First-principles data

r2SCAN run on Sc₄Ge₂O (I4/mmm) finished: density of states within about 0.2 eV of the Fermi level = 1.017 states/eV per atom
r2SCAN run on YIrPtSi₂ (P4/nmm), neutral vacant Si site (4-fold site), 40 atoms per supercell finished: mean outward shift of the defect site's first shell of neighbours = 0.029 Å, largest shift of a host atom = 0.057 Å
r2SCAN run on AlB₂ (101̄1) (P6/mmm), 6.1 Å thick layer finished: computed band gap = 0.00 eV
r2SCAN+D3(BJ)-ATM run on InGaAl₂O₆ (C2/c) finished: hole mass (harmonic mean over directions) = 1.193 m_e
GFN1-xTB (tight binding) run on ordered AlAs₀.₂₅P₀.₇₅ (Pm3̄m) finished: volume = 17.0 Å³ per atom
HSE06 run on Ta3VCr7Al (P3m1), neutral Ta vacancy (next to 1 Al, 12 Cr and 3 Ta), 36-atom cell finished: density of states within about 0.4 eV of the Fermi level = 0.603 states/eV per atom
BEEF-vdW run on Ni₃In (I4/mmm) (remark: doubtful: it includes the strain energy of another functional's geometry) finished: energy of formation = -0.03 eV per atom [experiment: Ni3In (P63/mmc): formation enthalpy = -0.1216 eV/atom (298.15 K, experimental value quoted from Schmid)]
r2SCAN run on CdZn₂Se₃, neutral Zn-on-Cd antisite defect in a sheet, 36 atoms per supercell finished: height between the outermost atoms = 3.156 Å, largest shift of a host atom = 0.224 Å
rev-vdW-DF2 run on MgSn₂ (R32), Zn incorporated on the Mg sublattice, 1 out of 8 (remark: doubtful) finished: density of states within about 0.4 eV of the Fermi level = 0.436 states/eV per atom
r2SCAN run on MoAl₄ (Cm), Ge incorporated on the Al sublattice (site 1 of 7), 1 out of 24 finished: density of states within about 0.4 eV of the Fermi level = 0.278 states/eV per atom
HSE06 run on InSn₂, (001) film, around 7 angstroms thick, outermost tin swapped out for antimony (remark: doubtful) finished: density of states within about 0.2 eV of the Fermi level = 0.553 states/eV per atom
r2SCAN+SOC run on A15 V₃Au (Pm3̄n), Rh incorporated on the vanadium sublattice, 1 out of 24 finished: substitution energy = -0.52 eV
HSE03 run on AgInBi (Immm), (100) surface, 8.3 Å film finished: work function = 4.10 eV
PBEsol run on SiTe₂, Sb incorporated on the Si sublattice in a sheet, 1 out of 8 (remark: doubtful) finished: substitution energy = 0.93 eV
HSE06 run on Ga₅PAs₂Sb₂ (I4̄m2), neutral Sb-on-As antisite defect, 30 atoms per supercell finished: computed widest gap near the Fermi level = 0.886 eV, computed gap between filled and empty levels = 0.886 eV
r2SCAN run on PdAuCu₂Sn₂ (Imma) finished: density = 10.59 g/cm³, mean distance to the nearest neighbour = 2.687 Å, lattice constant a = 5.664 Å, lattice constant b = 5.669 Å, lattice constant c = 13.04 Å, mean distance from Pd to its 9 nearest neighbours = 2.751 Å
vdW-DF2 run on SnGeSSe₃ (P3m1) finished: energy of formation = -0.15 eV per atom
HSEsol run on ordered Ta₀.₈Nb₀.₂Mo (P4/mmm) finished: computed band gap = 0.00 eV
r2SCAN run on KO₂Cl (Cmcm), P incorporated on the O sublattice, 6.25% P substitution finished: net spin moment of the cell = 1 μB, largest spin moment on one atom = 0.303 μB
PBEsol run on La5InSe4 (I4/m) finished: volume = 28.6 Å³ per atom
PBEsol run on Ba₂SrMg₃O₆ (C2) finished: mean electronic relative permittivity = 3.624, long-wavelength refractive index (mean over directions) = 1.904
PBEsol run on CaFePN (P4/nmm), Cd substituting for Ca, 1 in 8 finished: density of states within about 0.4 eV of the Fermi level = 0.377 states/eV per atom
MACE-MPA-0 (machine-learned potential) run on Pt3Cu16Au2Zn3 (P1), middle pair finished: interaction energy of the pair (negative for attraction) = -0.096 eV
r2SCAN run on Ta₅WRu₄ (110) (P4/mmm), 9.0 Å thick layer finished: density of states within about 0.2 eV of the Fermi level = 0.613 states/eV per atom